First-principles data

We ran PBEsol on Ti2ZrHfO8 in I-4m2, tetragonal and found that its enthalpy of formation is -3.3 eV atom⁻¹. When TiZr3O8 in I-42m, tetragonal (+1.5% biaxial strain in the (001) plane) is calculated with rigid-ion Morse (force field), the energy relative to the unstrained structure is 9.435 meV/atom and the mean in-plane normal stress in the tension-positive convention is 8.749 GPa. We ran PBE on InGaAlAs3 in P3m1 and found that its lowest optical-branch frequency at the BZ center (negative for an imaginary mode) is 46.29 cm-1. When ZnCuZr2Si4 in P-4m2, tetragonal is calculated with PET-OMAD-S (machine-learned potential), the enthalpy of formation is -0.6 eV atom⁻¹. We ran PET-OMat-S+D3(BJ) (machine-learned potential) on ZrSSe in P3m1, trigonal and found that its VRH shear modulus G is 27.09 GPa, its Young's modulus (Voigt–Reuss–Hill average) is 66.41 GPa, its C11 is 122.0 GPa, its C12 is 29.66 GPa, its C13 is 13.06 GPa and its C33 is 48.86 GPa. When Al3NSb2 in P3m1, trigonal is calculated with r2SCAN, the volume is 23 Å³/atom. We ran SevenNet-l3i5 (machine-learned potential) on Cd4SeTe3 in Pmm2, orthorhombic and found that its E − E(Pm) is -5.94 meV/atom. We ran PBE on PbCdMgGeO6 in R3, rhombohedral (remark: doubtful: it includes the strain energy of another functional's geometry) and found that its enthalpy of formation is -1.4 eV atom⁻¹. We ran PBEsol on In3Lu in Pm-3m, cubic and found that its volumetric mass density is 9.324 g/cm³, its average nearest-neighbour interatomic distance is 3.198 angstrom, its lattice constant a is 4.523 angstrom and its average of the 12 shortest interatomic distances from the Lu site is 3.198 angstrom. In experiments on it, a = 4.553 Å (diffraction). When CrCuS2 in R-3m, rhombohedral (-2% uniaxial strain along [0001]) is calculated with PBEsol, the volume is 18 Å³/atom. Experiment gives unstrained CrCuS2 (R3m) a volume of 16.35 Å³/atom (300 K, diffraction). When LaZnKH6 in P3m1, trigonal (+4.5% shear strain between [0001] and [1-100]) is calculated with PBEsol, the lowest optical-branch frequency at the BZ center (negative for an imaginary mode) is 115.1 cm-1 and the average ε∞ is 6.955. We ran PBEsol on Pt2Ba in Fd-3m, cubic and found that its volumetric mass density is 14.25 g/cm³, its average nearest-neighbour interatomic distance is 2.951 angstrom, its lattice constant a is 7.892 angstrom and its average of the 6 shortest interatomic distances from the Pt site is 2.790 angstrom. As measured, it has a = 7.92 Å (powder). When V3TaO8 in Amm2, orthorhombic (-1% uniaxial strain along [010]) is calculated with MACE-MPA-0 (machine-learned potential), the volume is 13 Å³/atom. We ran PBEsol on GeSiO4 in P2_1, monoclinic (+1.6% uniaxial strain along [001]) (remark: doubtful) and found that its average nearest-neighbour interatomic distance is 1.665 angstrom. When RuFe7 in P-6m2, hexagonal (at 8 GPa) is calculated with PBEsol (remark: doubtful), the volume is 10 Å³/atom. When SnHfSr2O6 in I4/m, tetragonal (-1% uniaxial strain along [110]) is calculated with SevenNet-l3i5 (machine-learned potential), the energy relative to the unstrained structure is 0.999 meV/atom and the uniaxial stress (tension positive) is -2.331 GPa. We ran PBEsol on a 2D sheet of MgGeSe3 (on the lattice of CdGeSe3) (remark: doubtful) and found that its vacuum work function is 6.5 eV. We ran PET-OMAD-S (machine-learned potential) on C in Fd-3m (at 4 GPa) and found that its volume is 6 Å³/atom. In the lab, C (Fd-3m) at ambient pressure shows a volume of 5.67 Å³/atom (diffraction). We ran r2SCAN on ZrHf3O8 in P-4m2, tetragonal (remark: doubtful: it includes the strain energy of another functional's geometry) and found that its enthalpy of formation is -3.8 eV atom⁻¹. We ran r²SCAN+rVV10 on H2CoO2 in P-3m1, trigonal (-1% biaxial strain in the (0001) plane) and found that its lattice constant a is 3.089 angstrom, its unit-cell edge length c is 4.552 angstrom, its volumetric mass density is 4.104 g/cm³, its average nearest-neighbour interatomic distance is 1.190 angstrom, its shortest O–X distance (X in the first shell) is 0.968 angstrom and its largest O–ligand distance in the first coordination shell is 0.968 angstrom. As measured, unstrained H2CoO2 (P-3m1) has a = 3.173, c = 4.64 Å (powder, X-ray diffraction). As measured, unstrained H2CoO2 (β, C6 type, P-3m1) has a density of 3.81 g/cm³. We ran r2SCAN on Al3Cu3Ni2 in C2/m, monoclinic (+3% biaxial strain in the (010) plane, other dimensions held) and found that its average nearest-neighbour interatomic distance is 2.432 angstrom. When wurtzite GaN in P63mc is calculated with PBEsol, the enthalpy of formation is -0.8 eV atom⁻¹. When it is measured, the formation enthalpy is -37.7 kcal/mol (standard heat of formation extracted from N2 equilibrium pressure curve, equilibrium N2 pressure). We ran revPBE+D3 on 2H-AlN (-4.5% uniaxial strain along [11-20]) and found that its orientationally averaged effective hole mass (harmonic average) is 0.803 mₑ. When AlGa3O6 in R3, rhombohedral is calculated with LDA, the computed minimum direct band gap is 3.012 eV. In experiments on Al0.5Ga1.5O3 (alloy, monoclinic beta, C2/m), the band gap is 5.15 eV (film, XPS energy loss onset).